Task: estimate the WC result for Ca8SnGeP2 (I4/mmm, #139).
Answer: calculated band gap 0.0 eV

Task: estimate the HISS result for Si3C (P3m1, #156) (at 5 GPa).
Answer: calculated band gap 0.0 eV

Q: What does HSE06 give for In2Al5As6Sb (R3m) (-1.5% biaxial strain in the (0001) plane)?
A: The calculated band gap is 0.2 eV.

Q: What does HSE06 give for Pt3AuAl8 (Pm-3m, #221)?
A: The calculated band gap is 0.0 eV.

Task: estimate the HSE06 result for Ge3Si7 (Imm2, #44) (uniaxially strained by -0.5% along [010]).
Answer: calculated band gap 1.0 eV
In experiments on Si0.7Ge0.3 (alloy, amorphous), the optical gap is 1.5 eV (film, hydrogenated (a-SiGe:H), Tauc plot).

Q: What does r2SCAN+D3(BJ)-ATM give for Zr3N2O3 (Cmcm, #63)?
A: The calculated band gap is 3.3 eV.

Q: What does LDA give for MgAl2S4 (R-3m)?
A: The calculated band gap is 1.8 eV.
When MgAl2S4 (Pnma) is measured, the band gap is 4.33 eV (single crystal, 13 K, optical absorption).

Task: estimate the PBEsol result for TaW2Mo (Immm).
Answer: calculated band gap 0.0 eV

Q: What does mBEEF give for SrCa2NAs (P4/mmm, #123) (constrained to the SrCa2NSb lattice)?
A: The calculated band gap is 0.8 eV.

Q: What does GW (G₀W₀@r2SCAN) give for Cs2RbAlF6 (Fm-3m, #225)?
A: The calculated band gap is 10.6 eV.

Q: What does AM05 give for NaBiZr2O6 (Imm2, #44)?
A: The calculated band gap is 3.1 eV.

Q: What does PBE0 give for Sc3In2Al2N7 (R-3m, #166) ((0001) plane strained biaxially by +2%, remaining dimensions unchanged)?
A: The calculated band gap is 2.5 eV.

Task: estimate the PBEsol+D3 result for BaCa3Te4 (Pm-3m, #221) (constrained to the BaSr3Te4 lattice).
Answer: calculated band gap 1.9 eV

Task: estimate the HSE06 result for Na3As (P63/mmc, #194).
Answer: calculated band gap 0.8 eV

Q: What does HSE06 give for Ba2Ca2SiGeS8 (Pm, #6)?
A: The calculated band gap is 3.6 eV.

Task: estimate the HISS result for paramontroseite VO2 (applied [001]–[100] shear of +3.6%) (remark: doubtful).
Answer: calculated band gap 2.3 eV
Experimentally, unstrained VO2 (P21/c) has a band gap of 0.6 eV (298 K).

Q: What does r2SCAN+SOC give for ScCo2Al (Fm-3m, #225)?
A: The calculated band gap is 0.0 eV.

Task: estimate the DD-RSH-CAM result for MgZn2C3N6 (C2/m).
Answer: calculated band gap 5.0 eV

Q: What does B3LYP give for NaGaGeS4 (I-4, #82)?
A: The calculated band gap is 4.0 eV.

Q: What does HSE06 give for BaLa2SnO6 (R3, #146) (uniaxially strained by +1.5% along [0001])?
A: The calculated band gap is 4.7 eV.

Task: estimate the mBJ result for TaNbAsP (Pc).
Answer: calculated band gap 0.0 eV

Q: What does HSE06 give for GaAl3AsP2Sb (Amm2, #38)?
A: The calculated band gap is 1.0 eV.

Task: estimate the HSE06 result for AlSb (F-43m) (-1.2% biaxial strain in the (001) plane).
Answer: calculated band gap 1.7 eV
In experiments on unstrained AlSb (sphalerite, F-43m), the band gap is 1.6 eV (298 K).

Q: What does r2SCAN+SOC give for Rh2PtNiAl4 (R-3m, #166)?
A: The calculated band gap is 0.0 eV.